Calculated properties

We ran GGA-PBE on pyrite-type rhodium diselenide and found that its D_calc is 7.696 g cm⁻³, its average nearest-neighbor distance ⟨dNN⟩ is 2.526 Å, its cell length a is 6.083 Å and its average distance from the Rh site to its 6 nearest neighbors is 2.526 Å. In the lab, it shows a density of 8.012 g/cm³ (pyrite, powder, X-ray density) and a = 5.982 Å (diffraction).
When Sb2Se3 (P61) is calculated with GGA-PBEsol, the D_calc is 5.276 g cm⁻³, the average nearest-neighbor distance ⟨dNN⟩ is 2.619 Å, the cell length a is 7.635 Å, the unit cell dimension c is 17.97 Å and the Sb-site bond distance averaged over the first neighbor shell is 2.805 Å. In the lab, Sb2Se3 (orthorhombic, Pnma) shows a density of 5.81 g/cm³ (298 K).
We ran GGA-PBEsol on rhombohedral Bi2TeO6 (R-3) and found that its D_calc is 7.644 g cm⁻³, its average nearest-neighbor distance ⟨dNN⟩ is 2.042 Å, its cell length a is 5.988 Å, its unit cell dimension c is 13.46 Å and its average distance from the Bi site to its 3 nearest neighbors is 2.392 Å.
When CuPt-type GaInAs2 is calculated with GGA-PBE, the D_calc is 5.202 g cm⁻³, the average nearest-neighbor distance ⟨dNN⟩ is 2.542 Å, the cell length a is 4.223 Å, the unit cell dimension c is 20.73 Å and the shortest interatomic distance involving Ga is 2.493 Å.
We ran GGA-PBE on NiCu4Al7 (Pmmm) and found that its D_calc is 4.423 g cm⁻³, its average nearest-neighbor distance ⟨dNN⟩ is 2.516 Å, its cell length a is 4.203 Å, its unit cell dimension b is 5.162 Å, its unit cell dimension c is 8.681 Å and its average distance from the Ni site to its 10 nearest neighbors is 2.529 Å. When NiCu4Al7 (R-3m) is measured, the density is 5.48 g/cm³.
When hcp lutecium is calculated with GGA-PBE, the D_calc is 9.951 g cm⁻³, the average nearest-neighbor distance ⟨dNN⟩ is 3.404 Å, the cell length a is 3.511 Å, the unit cell dimension c is 5.469 Å and the average distance from the Lu site to its 12 nearest neighbors is 3.458 Å. Experiment gives it a density of 9.835 g/cm³ (hcp) and a = 3.503, c = 5.551 Å (α, hcp).
When tetragonal tungsten silicide is calculated with r²SCAN, the D_calc is 9.892 g cm⁻³, the average nearest-neighbor distance ⟨dNN⟩ is 2.591 Å, the cell length a is 3.213 Å, the unit cell dimension c is 7.805 Å and the shortest interatomic distance involving W is 2.613 Å. When WSi2 (I4/mmm) is measured, the density is 9.88 g/cm³ (tetragonal MoSi2 type) and a = 3.2, c = 7.81 Å (C11b).
We ran GGA-PBE on L12 PdFe3 (Pm-3m) and found that its D_calc is 8.771 g cm⁻³, its average nearest-neighbor distance ⟨dNN⟩ is 2.637 Å, its cell length a is 3.729 Å and its average distance from the Pd site to its 12 nearest neighbors is 2.637 Å. As measured, it has a = 3.818 Å (diffraction).
When Pb5C3Ge2 (P3m1) is calculated with GGA-PBEsol, the D_calc is 8.915 g cm⁻³, the average nearest-neighbor distance ⟨dNN⟩ is 2.455 Å, the cell length a is 3.691 Å, the unit cell dimension c is 19.21 Å and the Pb-site bond distance averaged over the first neighbor shell is 2.462 Å.
We ran GGA-PBE on trigonal ScInNP (P3m1) and found that its D_calc is 4.283 g cm⁻³, its average nearest-neighbor distance ⟨dNN⟩ is 2.282 Å, its cell length a is 3.836 Å, its unit cell dimension c is 6.230 Å and its average distance from the P site to its 4 nearest neighbors is 2.506 Å.
We ran GGA-PBEsol on cubic Ga6Zr2C (Fm-3m) and found that its D_calc is 7.062 g cm⁻³, its average nearest-neighbor distance ⟨dNN⟩ is 2.326 Å, its cell length a is 8.322 Å and its average distance from the Zr site to its 12 nearest neighbors is 2.943 Å.
When tetragonal ZrMg2SiP4 (I-4) (pressure: 10 GPa) is calculated with GGA-PBEsol, the D_calc is 3.907 g cm⁻³, the average nearest-neighbor distance ⟨dNN⟩ is 2.414 Å and the average distance from the Zr site to its 4 nearest neighbors is 2.733 Å.
We ran GGA-PBE on monoclinic AlGaIn2Se6 (Cm) and found that its D_calc is 5.243 g cm⁻³, its average nearest-neighbor distance ⟨dNN⟩ is 2.562 Å, its cell length a is 16.70 Å, its unit cell dimension b is 3.988 Å, its unit cell dimension c is 7.798 Å and its lattice angle β of the conventional cell is 102.7 °.
When trigonal GeH (germanium monohydride) (P-3m1) is calculated with r2SCAN+rVV10, the D_calc is 3.595 g cm⁻³, the average nearest-neighbor distance ⟨dNN⟩ is 1.535 Å, the cell length a is 4.011 Å and the Ge-site bond distance averaged over the first neighbor shell is 1.535 Å.
We ran GGA-PBE on wurtzite gallium monophosphide (P6_3mc) and found that its D_calc is 4.007 g cm⁻³, its average nearest-neighbor distance ⟨dNN⟩ is 2.381 Å, its cell length a is 3.881 Å, its unit cell dimension c is 6.396 Å and its average distance from the P site to its 4 nearest neighbors is 2.384 Å. Experimentally, GaP (P63mc) has a = 3.839, c = 6.34 Å (nanostructure, powder X-ray diffraction). Experimentally, GaP (zincblende, F-43m) has a density of 4.13 g/cm³ (300 K).
We ran GGA-PBE on RuSi2 (I4/mmm) and found that its D_calc is 6.559 g cm⁻³, its average nearest-neighbor distance ⟨dNN⟩ is 2.506 Å, its cell length a is 3.243 Å, its unit cell dimension c is 7.569 Å and its shortest interatomic distance involving Ru is 2.540 Å.
We ran GGA-PBE on Sc3CdC (Pm-3m) and found that its D_calc is 4.514 g cm⁻³, its average nearest-neighbor distance ⟨dNN⟩ is 2.474 Å, its cell length a is 4.569 Å and its average distance from the Cd site to its 12 nearest neighbors is 3.231 Å.
We ran GGA-PBE on rhombohedral TaZrSi2 (R-3m) and found that its D_calc is 7.457 g cm⁻³, its average nearest-neighbor distance ⟨dNN⟩ is 2.611 Å, its cell length a is 3.729 Å, its unit cell dimension c is 18.22 Å and its average distance from the Zr site to its 6 nearest neighbors is 2.683 Å.
We ran GGA-PBE on cubic SnTiPbBaO6 (F-43m) (uniaxial strain ε = -2.4% along [001]) and found that its D_calc is 7.530 g cm⁻³, its average nearest-neighbor distance ⟨dNN⟩ is 2.157 Å, its d_min(O–first shell) is 1.934 Å, its distance from O to its farthest first-shell neighbor is 2.100 Å and its average lateral strain is 0.695 %.
We ran GGA-PBEsol on tetragonal InIrPt2 (P4/mmm) and found that its D_calc is 18.47 g cm⁻³, its average nearest-neighbor distance ⟨dNN⟩ is 2.776 Å, its cell length a is 3.926 Å, its unit cell dimension c is 4.066 Å and its average distance from the Ir site to its 12 nearest neighbors is 2.810 Å.
We ran GGA-PBE on monoclinic BeCaS4 (P2_1/c) and found that its D_calc is 2.620 g cm⁻³, its average nearest-neighbor distance ⟨dNN⟩ is 2.270 Å, its cell length a is 6.118 Å, its unit cell dimension b is 6.017 Å, its unit cell dimension c is 6.113 Å and its lattice angle β of the conventional cell is 92.62 °.
When trigonal ScBN2 (P3m1) is calculated with GGA-PBEsol, the D_calc is 3.481 g cm⁻³, the average nearest-neighbor distance ⟨dNN⟩ is 1.688 Å, the cell length a is 3.044 Å, the unit cell dimension c is 4.980 Å and the average distance from the Sc site to its 4 nearest neighbors is 2.008 Å.
When trigonal ZrTe2 (zirconium(IV) telluride) (P-3m1) is calculated with GGA-PBEsol, the D_calc is 6.731 g cm⁻³, the average nearest-neighbor distance ⟨dNN⟩ is 2.881 Å, the cell length a is 3.872 Å, the unit cell dimension c is 6.584 Å and the average distance from the Zr site to its 6 nearest neighbors is 2.881 Å. Measurements on it find a density of 6.38 g/cm³ and a = 3.95, c = 6.63 Å (octahedral coordination).
When Hg4TeSe3 (P-43m) (+1% biaxial strain in the (001) plane) is calculated with GGA-PBEsol, the D_calc is 7.939 g cm⁻³, the average nearest-neighbor distance ⟨dNN⟩ is 2.693 Å, the d_min(Se–first shell) is 2.679 Å, the distance from Se to its farthest first-shell neighbor is 2.681 Å and the out-of-plane strain ε⊥ for the (001) orientation is -1.549 %.